Calculated properties

1. BaMgF4 [Cmcm]: PET-OMAD-S (machine-learned potential) cell volume per atom 14.2 Å^3/atom [experimental value: BaMgF4 (Cmc21): volume 14.53 Å³/atom (250 K, diffraction)]
2. Ti2ZrTe4 [C2/m]: PET-MAD-S 1.6 (machine-learned potential) cell volume per atom 26.1 Å^3/atom
3. AgMg2Ca3 [P4/mmm]: PET-OMat-S (machine-learned potential) cell volume per atom 29.3 Å^3/atom
4. SrZrO3 [Imma]: rigid-ion Morse (force field) cell volume per atom 14.1 Å^3/atom [experimental value: SrZrO3 (Pnma): volume 13.79 Å³/atom (diffraction)]
5. lead selenide (PbSe) [C2/m]: rev-vdW-DF2 cell volume per atom 33.1 Å^3/atom [experimental value: PbSe (Fm-3m): volume 28.45 Å³/atom (120 K, diffraction)]
6. Zn2In2O5 [R3m]: PBEsol+D3 cell volume per atom 12.9 Å^3/atom
7. Zn3CuAg2 [Cmmm]: DFT-PBEsol cell volume per atom 14.2 Å^3/atom
8. InZnFe12Ge2 [I4/mmm]: SevenNet-l3i5 (machine-learned potential) cell volume per atom 12.5 Å^3/atom
9. IrWHf2O8 [Cmm2]: DFT-r2SCAN cell volume per atom 11.8 Å^3/atom
10. TaCs2Br2Cl2I2 [Fmmm]: MACE-MPA-0 (machine-learned potential) cell volume per atom 41.3 Å^3/atom
11. Ga2WTi2 [P4/mbm]: TM cell volume per atom 15.4 Å^3/atom
12. AlGa2InP4 [P3m1]: DFT-PBEsol cell volume per atom 21.5 Å^3/atom